Simulation summary

Experimentally, ZrSiO4 (zircon, tetragonal, I41/amd) has a highest zone-centre phonon of 1008 cm⁻¹ (Raman spectroscopy). According to PBEsol, ZrSiO4 (zirconium silicate) (Cmmm) (remark: without LO-TO splitting) has a top zone-centre optical mode of 834 cm-1. At the MACE-MPA-0 (machine-learned potential) level, IrPtO4 (Cmmm) (+2% uniaxial strain along [100]) shows an atomic volume of 11.4 Å3/atom. According to r2SCAN, zinc-blende Si0.5Ge0.5 has a modulus of rigidity (Hill average) of 63.73 GPa, a Young's modulus (Voigt–Reuss–Hill average) of 153.3 GPa, a relative total energy (Pmma phase taken as zero) of 7.49 meV atom⁻¹, a Poisson's ratio (Voigt–Reuss–Hill average) of 0.203 and an empirical Vickers hardness estimate of 9.623 GPa. At the PBEsol+D3(BJ) level, ordered Zn0.5Hg0.5S (P-4m2) shows a directionally averaged hole effective mass (harmonic mean) of 0.181 m0. At the revPBE level, FePI (Pmn21) (+2% uniaxial strain along [010], other dimensions held) shows a softest optical mode frequency at q = 0 (negative if unstable) of 90.49 cm-1. According to r2SCAN, ordered LiTa0.5Nb0.5O3 (R-3) has an electron band mass of 0.65 m0. According to PBE, PbSi2N4 (Cc) has an atomic volume of 12.2 Å3/atom. At the PBEsol level, HfTi3O8 (Immm) (+2.25% biaxial strain in the (001) plane) (remark: without LO-TO splitting) shows a top zone-centre optical mode of 776 cm-1. According to LDA, ordered Ba0.5Sr0.5VO3 (P4/mmm) (remark: doubtful: it includes the strain energy of another functional's geometry) has an E_form of -3.37 eV atom⁻¹. According to PBEsol, Li2FeP2Se6 (P312) has a magnetization M of 0.36 μB per atom. According to PBE, MgZn2S3 (P3m1) has an atomic volume of 21.1 Å3/atom. According to MACE-MPA-0 (machine-learned potential), Li2SO (P63mc) has an atomic volume of 12.6 Å3/atom. At the PBE level, Mg5In (P-62m) (+0.75% uniaxial strain along [0001]) shows an average strain perpendicular to the loading direction of -0.245 %. According to PBE+D3(BJ), WHfS2Se2 (P-6m2) (on the lattice of WMoS2Se2) has an average nearest-neighbor distance of 2.515 angstrom and an average distance from the Hf site to its 6 nearest neighbors of 2.613 angstrom. At the PBEsol level, ZrCoGe2 (Pmc21) shows an atomic volume of 15.8 Å3/atom. According to TPSS, cubic cesium germanium iodide (Pm-3m) has an E_form of -0.96 eV atom⁻¹. According to revPBE, Heusler AuCuZn2 has a computed bandgap of 0.00 eV. According to PBE0@PBE, a 2D form of AsSbSTe2 has a computed bandgap of 1.69 eV. At the SevenNet-l3i5 (machine-learned potential) level, ordered InGa0.5Al0.5O3 (R3) (+2.4% biaxial strain in the (0001) plane, other dimensions held) shows a strain energy per atom of 18.16 meV atom⁻¹ and an avg. in-plane stress (+ = tension) of 10.21 GPa. According to SevenNet-0 (machine-learned potential), Ba2RuSnO6 (Fm-3m) (remark: without LO-TO splitting) has a top zone-centre optical mode of 689 cm-1. At the optB88-vdW level, ordered GeS1.5Se0.5 (P3m1) (remark: doubtful: it includes the strain energy of another functional's geometry) shows an E_form of -0.27 eV atom⁻¹. At the PBEsol level, RuCo2Si6 (P-3m1) (+1% biaxial strain in the (11-20) plane) shows a lattice constant a of 3.793 angstrom, a c of 9.743 angstrom, a crystallographic density Dx of 5.356 g/cm³, an average nearest-neighbor distance of 2.296 angstrom, a shortest bond length from Ru to its first coordination sphere of 2.432 angstrom and a largest Ru–ligand distance in the first coordination shell of 2.536 angstrom. At the PBE level, AgAlTe2 (I-42d) (+1.5% biaxial strain in the (001) plane) (remark: doubtful) shows a mean clamped-ion dielectric constant of 8.829 and a polarization-averaged long-wavelength refractive index of 2.971. Experimentally, AgGaS2 (I-42d) has a formation enthalpy of -302.8 kJ/mol (298 K, EMF). At the PET-OMAD-S (machine-learned potential) level, AgGaS2 (silver gallium sulfide) (Amm2) shows an E_form of -0.39 eV atom⁻¹.